Calculated properties

Lu2HgO4 (C2/m), temperature: 300, grain: 20, mass of: Hg, mass: 24.0 by Boltzmann equation in the hybrid HSE06, with Hg's mass set to 24 -> coherence fraction κC/κL at 300 K (HSE06 phonon BTE, one element's mass changed) 11.10 %, Γ_4ph/Γ_total of heat-carrying modes (300 K, BTE, HSE06, modified mass for one element) 19.3 %, MFP above which phonons carry half of the heat at 300 K (HSE06 Boltzmann transport, mass of one element altered) 28.8 nm, a-axis lattice thermal conductivity at 300 K (BTE, HSE06, atomic mass of one element modified) 3.37 W/mK, κL along b at 300 K (BTE, HSE06, one element's mass modified) 3.86 W/mK, κ_lat,c (300 K, BTE, HSE06, mass substitution on one element) 3.27 W/mK
tetragonal Ba2BiH (P4/nmm), temperature: 300, mass of: H, mass: 35.0 by Boltzmann equation in r²SCAN, with H's mass set to 35 -> relative coherence contribution to the lattice thermal conductivity at 300 K (BTE, r2SCAN, one element's mass changed) 4.51 %, four-phonon contribution to the total scattering rate of heat-carrying phonons at 300 K with one element's mass modified (BTE, r2SCAN) 17.9 %, mean free path Λ50 at which the normalized cumulative κ_lat reaches 0.5 (r²SCAN BTE, one element's mass modified, T = 300 K) 12.7 nm, lattice thermal conductivity along the a axis at 300 K from the Boltzmann transport equation in r2SCAN with the atomic mass of one element changed 1.79 W/mK, b-direction κph at 300 K from the Peierls–Boltzmann equation at the r²SCAN level, with one element assigned a different atomic mass 1.79 W/mK, κph ∥ c (300 K, phonon BTE, DFT-r2SCAN, modified mass for one element) 1.25 W/mK
rhombohedral ZnAl4As4S (R3m) by HSE -> calculated energy gap 2.12 eV
orthorhombic ErAsTe (Pnma) by rev-vdW-DF2 -> volume per atom 24.4 Å3/atom [measured: volume = 24.27 Å³/atom (153 K, diffraction)]
cubic PbS2 (Fd-3m) by HSE -> calculated energy gap 1.02 eV
K2MoO4 (C2/m) by r²SCAN+rVV10 -> bulk modulus K 35 GPa
orthorhombic GaGeBr(010) (Cmcm) by r²SCAN -> specific surface energy 0.03 J/m2
monoclinic RbCd(SCN)3 (P21/c) by HSE -> volume per atom 23.3 Å3/atom [measured: volume = 21.67 Å³/atom (diffraction)]
hexagonal SrZn5(10-10) (P6/mmm) by r²SCAN -> specific surface energy 0.91 J/m2
orthorhombic NaSi2N3 (Cmc21) by an independent-particle absorption spectrum (r²SCAN, shifted to G0W0's gap) (remark: by direct transitions alone, 0.77 eV above the indirect gap) -> photon energy at which the absorption coefficient reaches 1 μm⁻¹ 7.33 eV
tetragonal ordered Mg0.5Hg0.25Cd0.25S (I-42m) by HSE -> net magnetic moment μ 0.00 Bohr magnetons per atom
trigonal Li2HfAs2 (P-3m1) by r²SCAN+rVV10 -> ΔEf -0.98 eV per atom